Computed values

At the DFT-r2SCAN level, triclinic Ti₁₁O₁₈ in P1, #1 (remark: the magnetic order is undecided) shows a largest atomic moment of 0.13 μB, a magnetisation of 0.01 T, a size of the spin polarisation at Fermi level of 10 % and a lead of parallel spins over the best other order of 1 meV per magnetic atom.
According to a hydrogen-like model (on r2SCAN+rVV10's band mass), Cl on Se's site in SrSbSe2F in P4/nmm (remark: a hydrogen-like estimate) has a defect's donor level, below the conduction-band bottom of 0.00 eV and a defect's deepest level, from the nearer band edge of 0.00 eV.
At the DFT-r2SCAN level, tetragonal CuGa₂AsSe₂(001) surface in I4̄m2, #119 shows a surface energy of 0.3 J/m².
At the r2SCAN+U level, orthorhombic CrIrO₄ in Cmmm, #65 shows a formation energy of -1.6 eV per atom.
At the DFT-r2SCAN level, ordered inverse spinel Zn₂SnO₄ in P4₃22, #95 shows a shear modulus of 65 GPa and a Young's modulus of 172 GPa.
At the DFT-HSE06 level, SrSi2O5 in Cmce shows a complexity factor of the electrons in HSE06 of 1, an electron mass in HSE06, in the lightest direction of 0.38 mₑ, an electron mass in HSE06, in the heaviest direction of 0.57 mₑ, a least vertical distance from the electrons' band to the next, near its edge, in HSE06 of 0.62 eV, an assured complexity factor of the electrons in HSE06 of 1 and an assured density-of-states mass of the electrons in HSE06 of 0.44 mₑ.
At the r2SCAN+rVV10 level, orthorhombic SrMg₅Pt₂ in Immm, #71 shows a formation energy of -0.6 eV per atom.
According to the study of doping limits (r2SCAN, against HSE06's band edges), K5BaNbAs4 in Cc has a n-type doping limit below the conduction-band bottom of 0.27 eV.
When TaSe2 (P-6m2) is measured, the density is 8.665 g/cm³ (4Ha). At the rev-vdW-DF2 level, 4H(a)-TaSe₂ shows a density of 8.58 g/cm³, an energy above competing phases of -56 meV/atom and a states at Fermi level of 0.87 per eV per atom.
According to PBEsol+U+V, rhombohedral MgNi₄O₈ in R3̄m, #166 (element: Ni) has a mean U by linear response of 9.44 eV, a mean V to the ligands by linear response of 1.19 eV and a d share of the valence-band top by PBEsol+U+V of 17 %.
At the DFT-r2SCAN level, orthorhombic Zr₄Ga₃Ge in Pmm2, #25 shows a calculated band gap of 0.0 eV.
At the HSE06 (on a learned potential's structures, which DFT didn't relax again where its forces were small, with any size correction from that potential's own relaxations, and in HSE06's lattice) level, monoclinic InGa₂AlO₆ in C2/c, #15 shows a migration barrier for interstitial Cu along the easiest path, by HSE06 of 1.716 eV.
At the r2SCAN+rVV10 level, AgCu8Mg16In7Se32 in P1 shows a magnetic moment of 0.0 μB per atom.
According to DFT-r2SCAN, orthorhombic ErFe₄Ge₂ in Pnnm, #58 has a density of 8.57 g/cm³, an energy above competing phases of 34 meV/atom and a states at Fermi level of 0.45 per eV per atom.
According to DFT-r2SCAN, triclinic ScP₃O₉(102̄) surface in P1̄, #2 has a surface energy of 0.7 J/m².
According to r2SCAN+rVV10, rhombohedral TmBiTe₃ in R3m, #160 (remark: 4f moments left out) has a magnetic moment of 0.0 μB per atom.
At the DFT-r2SCAN level, the V_{O}⁰ defect in rhombohedral MgGe(BO₃)₂ in R3̄, #148 shows a change of the net moment by a vacancy of 0.00 μB.
At the r2SCAN+rVV10 level, tetragonal Sc₄SbTe₃ in I4/mmm, #139 shows a bulk modulus of 70 GPa.
At the the study of a defect (r2SCAN, against HSE06's band edges) level, Al on P's site in beta-ZnP2 in P21/c shows a defect's formation energy in mid-gap, under the growth that favours it of 1.82 eV.
At the DFT-PBEsol level, tetragonal Ti₄MoTe₄(210) surface in I4/m, #87 shows a work function of 3.6 eV.
At the DFT-r2SCAN level, NbRuSb half-Heusler shows a bulk modulus of 182 GPa.
At the DFT-r2SCAN level, hexagonal TbRhSn(112̄1) surface in P6̄2m, #189 shows a surface energy of 1.2 J/m².
According to RPBE, hexagonal BaPt(101̄0) surface in P6₃/mmc, #194 has an adsorption energy of H by RPBE of -0.31 eV.
At the DFT-r2SCAN level, orthorhombic La₂Zn₃Ga₅(101) surface in Ibam, #72 (slab: large) shows an adsorption energy of H by r2SCAN of -0.271 eV, an adsorption energy of CO by r2SCAN of -0.63 eV and an adsorption energy of H less that of CO by r2SCAN of 0.36 eV.
According to DFT-HSE06, monoclinic Gd₇GaMo₁₂O₄₈ in Cm, #8 has a calculated band gap of 5.0 eV.
At the r2SCAN+rVV10 level, triclinic Bi₇AuAs₈S₂₄ in P1, #1 shows a shear modulus of 17 GPa and a Young's modulus of 45 GPa.
According to DFT-r2SCAN, the (100) surface of Er3Ni6Si2 in Im-3m (no spin) has a surface energy of 1.8 J/m².
According to DFT-r2SCAN, orthorhombic NiSi(011) surface in Pnma, #62 (remark: on (011), next to Si) has an energy of H2's fragments side by side in r2SCAN of -1.26 eV.
Experimentally, Ag2GeS3 (Cmc21) has a smallest direct gap of 2.13 eV (powder, UV-vis diffuse reflectance), a band gap of 2.04 eV (powder, UV-vis diffuse reflectance) and a density of 4.828 g/cm³ (orthorhombic, calculated from lattice parameters, X-ray). According to HSE06+D3, Ag2GeS3 in Cmc21 has a calculated least direct gap of 1.96 eV, a calculated band gap with spin-orbit coupling of 1.76 eV, a density of 4.94 g/cm³ and an energy above competing phases of 8 meV/atom.
According to r2SCAN+rVV10, tetragonal Ag₂HgSnTe₄ in I4̄2m, #121 has a density of 6.51 g/cm³, an energy above competing phases of 20 meV/atom, a cohesive energy of 2.71 eV/atom and a states at Fermi level of 0.01 per eV per atom.
At the DFT-r2SCAN level, monoclinic HfSnO₄ in P2/c, #13 shows a density of 8.27 g/cm³, an energy above competing phases of 31 meV/atom and a cohesive energy of 6.30 eV/atom.
At the r2SCAN+rVV10 level, rhombohedral PbSc₂I₂ in R3̄m, #166 shows a density of 5.89 g/cm³, an energy above competing phases of -2 meV/atom and a cohesive energy of 3.93 eV/atom.